{"formula": "InMnVF6", "sg": "P312, trigonal", "xc": "mBEEF", "calculated width of the largest electronic gap close to EF [eV]": 1.578, "calculated HOMO-LUMO energy gap ΔEHL [eV]": 0.764}
{"formula": "ilmenite-type ZnSiO3", "sg": "R-3", "xc": "HSE06", "calculated width of the largest electronic gap close to EF [eV]": 5.914, "calculated HOMO-LUMO energy gap ΔEHL [eV]": 5.914}
{"formula": "Al5As2Sb3", "sg": "Cm, monoclinic", "case": "bismuth at the antimony position (Bi_Sb) (site 2 of 2), 1 in 9", "xc": "CAM-B3LYP", "calculated width of the largest electronic gap close to EF [eV]": 3.926, "calculated HOMO-LUMO energy gap ΔEHL [eV]": 3.926}
{"formula": "wolframite-type scandium niobate", "sg": "P2/c, monoclinic", "case": "tantalum at the niobium position (Ta_Nb), 1 in 4", "experimental value": "undoped ScNbO4 (monoclinic wolframite-type, P2/c): band gap = 4.8 eV (powder, UV-vis diffuse reflectance)", "xc": "r²SCAN", "calculated width of the largest electronic gap close to EF [eV]": 4.058, "calculated HOMO-LUMO energy gap ΔEHL [eV]": 4.058}
{"formula": "lithium borocarbide", "sg": "P63/mmc, hexagonal", "xc": "LDA", "calculated width of the largest electronic gap close to EF [eV]": 0.774, "calculated HOMO-LUMO energy gap ΔEHL [eV]": 0.774}
{"formula": "Mg2ZnO3", "sg": "P42/mmc", "case": "Al substituting for Zn, 1 in 8", "xc": "HSE06", "calculated width of the largest electronic gap close to EF [eV]": 3.489, "calculated HOMO-LUMO energy gap ΔEHL [eV]": 0.000}
{"formula": "In4NPAs2", "sg": "Pmm2, orthorhombic", "case": "neutral antisite phosphorus on the indium sublattice (P_In) (next to 2 N), 32-atom cell", "xc": "AM05", "calculated width of the largest electronic gap close to EF [eV]": 0.209, "calculated HOMO-LUMO energy gap ΔEHL [eV]": 0.209}
{"formula": "tin disulfide", "sg": "R-3m, rhombohedral", "case": "silicon at the tin position (Si_Sn) (site 1 of 2), 1 in 12", "experimental value": "undoped SnS2 (CdI2 type, berndtite, P-3m1): band gap = 2.2 eV", "xc": "HSE06", "calculated width of the largest electronic gap close to EF [eV]": 2.005, "calculated HOMO-LUMO energy gap ΔEHL [eV]": 2.005}
{"formula": "wurtz-stannite Cu2HgSiS4", "case": "palladium at the mercury position (Pd_Hg), 1 in 4", "xc": "DD-PBE0", "calculated width of the largest electronic gap close to EF [eV]": 0.831, "calculated HOMO-LUMO energy gap ΔEHL [eV]": 0.343}
{"formula": "orthorhombic barium metasilicate", "case": "vanadium at the silicon position, 1 in 8", "xc": "DD-r2SCANH", "calculated width of the largest electronic gap close to EF [eV]": 6.203, "calculated HOMO-LUMO energy gap ΔEHL [eV]": 6.203, "M_tot per cell [Bohr magnetons]": 1, "largest local magnetic moment (spin contribution) [Bohr magnetons]": 0.803}
{"formula": "Ga4Se3S", "sg": "C2/m, monoclinic", "case": "neutral antisite selenium on the sulfur sublattice (Se_S), 32-atom cell", "xc": "HSE06+D3(BJ)", "calculated width of the largest electronic gap close to EF [eV]": 1.988, "calculated HOMO-LUMO energy gap ΔEHL [eV]": 1.988}
{"formula": "cadmium indate", "sg": "I41/amd, tetragonal", "case": "niobium at the indium position (Nb_In), 1 in 8", "xc": "DSH", "remark": "doubtful: the moment doesn't fit the electron count, so bands are partly filled on this k-mesh", "calculated width of the largest electronic gap close to EF [eV]": 2.527, "calculated HOMO-LUMO energy gap ΔEHL [eV]": 0.000, "M_tot per cell [Bohr magnetons]": 1.5, "largest local magnetic moment (spin contribution) [Bohr magnetons]": 0.584}
{"formula": "Mg2Al4Ti2SO11", "sg": "P1, triclinic", "case": "far pair", "xc": "HSE06", "calculated width of the largest electronic gap close to EF [eV]": 3.821, "calculated HOMO-LUMO energy gap ΔEHL [eV]": 3.821, "pairwise interaction energy ΔE_int (positive = repulsive) [eV]": -0.302}
{"formula": "stannite Cu2HgGeS4", "sg": "I-42m, tetragonal", "case": "cobalt at the mercury position (Co_Hg), 1 in 4", "experimental value": "undoped Cu2HgGeS4 (high-temperature orthorhombic, Pmn21): band gap = 1.6 eV", "xc": "CAM-B3LYP", "calculated width of the largest electronic gap close to EF [eV]": 4.097, "calculated HOMO-LUMO energy gap ΔEHL [eV]": 4.097, "M_tot per cell [Bohr magnetons]": 3, "largest local magnetic moment (spin contribution) [Bohr magnetons]": 2.623}
{"formula": "Ge6SSe3Te2", "sg": "P3m1", "case": "Bi substituting for Te (site 2 of 2), 1 in 6", "xc": "HSE06", "calculated width of the largest electronic gap close to EF [eV]": 0.300, "calculated HOMO-LUMO energy gap ΔEHL [eV]": 0.000}
{"formula": "thortveitite-type scandium pyrogermanate", "xc": "HSE06", "calculated width of the largest electronic gap close to EF [eV]": 6.270, "calculated HOMO-LUMO energy gap ΔEHL [eV]": 6.270}
{"formula": "Cs2RbAlCl6", "sg": "Fm-3m", "case": "neutral Cl interstitial, 30-atom cell", "xc": "r2SCAN+rVV10", "calculated width of the largest electronic gap close to EF [eV]": 4.168, "calculated HOMO-LUMO energy gap ΔEHL [eV]": 1.090}
{"formula": "rock-salt MgSe", "sg": "Fm-3m", "case": "Co substituting for Mg, 1 in 27", "experimental value": "undoped MgSe (zinc blende, F-43m): band gap = 4.05 eV (300 K)", "xc": "r²SCAN", "remark": "doubtful: the run may have ended in a false, metastable or unconverged electronic or spin state", "calculated width of the largest electronic gap close to EF [eV]": 1.952, "calculated HOMO-LUMO energy gap ΔEHL [eV]": 0.000}
{"formula": "Y4Se5Te", "sg": "C2/m, monoclinic", "case": "neutral vacancy on the selenium sublattice (V_Se) (site 2 of 3), 30-atom cell", "xc": "r2SCAN+rVV10", "calculated width of the largest electronic gap close to EF [eV]": 1.135, "calculated HOMO-LUMO energy gap ΔEHL [eV]": 0.000}
{"formula": "tetragonal zircon BiVO4", "sg": "I41/amd", "case": "Cd substituting for V, 1 in 6", "xc": "WC", "calculated width of the largest electronic gap close to EF [eV]": 1.588, "calculated HOMO-LUMO energy gap ΔEHL [eV]": 0.000}
{"formula": "monoclinic silver carbonate", "case": "selenium at the carbon position (Se_C), 25% Se", "experimental value": "undoped Ag2CO3 (monoclinic, P21/m): band gap = 2.5 eV", "xc": "HSE06", "remark": "doubtful: it relaxed to a cell whose proportions differ from the given one's by over 8%", "calculated width of the largest electronic gap close to EF [eV]": 2.387, "calculated HOMO-LUMO energy gap ΔEHL [eV]": 2.387}
{"formula": "zinc-blende boron nitride", "case": "indium at the boron position (In_B), 1 in 27", "experimental value": "undoped BN (zincblende, F-43m): band gap = 6.4 eV (300 K, indirect)", "xc": "PBEsol+D3", "calculated width of the largest electronic gap close to EF [eV]": 3.920, "calculated HOMO-LUMO energy gap ΔEHL [eV]": 3.920}
{"formula": "Hf2S3Te", "case": "neutral antisite tellurium on the sulfur sublattice (Te_S) (site 3 of 3) in a sheet, 36-atom cell", "xc": "HISS", "calculated width of the largest electronic gap close to EF [eV]": 0.768, "calculated HOMO-LUMO energy gap ΔEHL [eV]": 0.768}
{"formula": "NaCaYF6", "sg": "P3, trigonal", "case": "neutral vacancy on the fluorine sublattice (V_F) (next to 1 Ca, 8 F, 1 Na and 2 Y), 27-atom cell", "xc": "DD-RSH-CAM", "calculated width of the largest electronic gap close to EF [eV]": 8.214, "calculated HOMO-LUMO energy gap ΔEHL [eV]": 3.684, "M_tot per cell [Bohr magnetons]": 1, "largest local magnetic moment (spin contribution) [Bohr magnetons]": 0.150}
{"formula": "Sr2CaNAs", "sg": "Imma, orthorhombic", "case": "bismuth at the arsenic position (Bi_As), 1 in 8", "xc": "HSE12s", "calculated width of the largest electronic gap close to EF [eV]": 1.060, "calculated HOMO-LUMO energy gap ΔEHL [eV]": 1.060}
{"formula": "Mg3ZnO4", "sg": "C2/c, monoclinic", "case": "neutral vacancy on the oxygen sublattice (V_O) (next to 4 Mg and 2 Zn), 32-atom cell", "xc": "HSE06", "calculated width of the largest electronic gap close to EF [eV]": 3.357, "calculated HOMO-LUMO energy gap ΔEHL [eV]": 3.357}
{"formula": "Mg2SnSiN4", "sg": "P21, monoclinic", "case": "neutral vacancy on the magnesium sublattice (V_Mg) (site 2 of 2), 32-atom cell", "xc": "mBEEF", "calculated width of the largest electronic gap close to EF [eV]": 1.678, "calculated HOMO-LUMO energy gap ΔEHL [eV]": 0.400}
{"formula": "SrCu2O2", "sg": "I41/amd, tetragonal", "case": "cadmium at the copper position (Cd_Cu), 25% Cd", "experimental value": "undoped SrCu2O2 (tetragonal, I41/amd): band gap = 3.3 eV (direct)", "xc": "HSE06", "calculated width of the largest electronic gap close to EF [eV]": 1.167, "calculated HOMO-LUMO energy gap ΔEHL [eV]": 0.000}
{"formula": "Ga7AlP4As4", "sg": "R3m, rhombohedral", "case": "neutral vacancy on the arsenic sublattice (V_As) (site 3 of 4), 48-atom cell", "xc": "HSE06", "remark": "doubtful", "calculated width of the largest electronic gap close to EF [eV]": 0.591, "M_tot per cell [Bohr magnetons]": 1}
{"formula": "cadmium indium selenide", "sg": "Fmm2, orthorhombic", "case": "tin at the indium position (Sn_In) (site 2 of 2), 1 in 8", "experimental value": "undoped CdIn2Se4 (P-42m): band gap = 1.55 eV (photocurrent spectral response in a photoelectrochemical cell)", "xc": "vdW-DF3-opt1", "calculated width of the largest electronic gap close to EF [eV]": 0.489, "calculated HOMO-LUMO energy gap ΔEHL [eV]": 0.000}
{"formula": "lithium orthotantalate", "sg": "I-43m, cubic", "case": "neutral vacancy on the oxygen sublattice (V_O) (next to 3 Li and 3 Ta), 32-atom cell", "experimental value": "undoped Li3TaO4 (alloy, Fm-3m): band gap = 4.65 eV", "xc": "evGW0@PBEsol", "remark": "doubtful", "calculated width of the largest electronic gap close to EF [eV]": 3.597}
{"formula": "Sr3PbTe4", "sg": "Pmmm, orthorhombic", "case": "neutral vacancy on the lead sublattice (V_Pb), 32-atom cell", "xc": "BEEF-vdW", "calculated width of the largest electronic gap close to EF [eV]": 1.608, "calculated HOMO-LUMO energy gap ΔEHL [eV]": 0.000}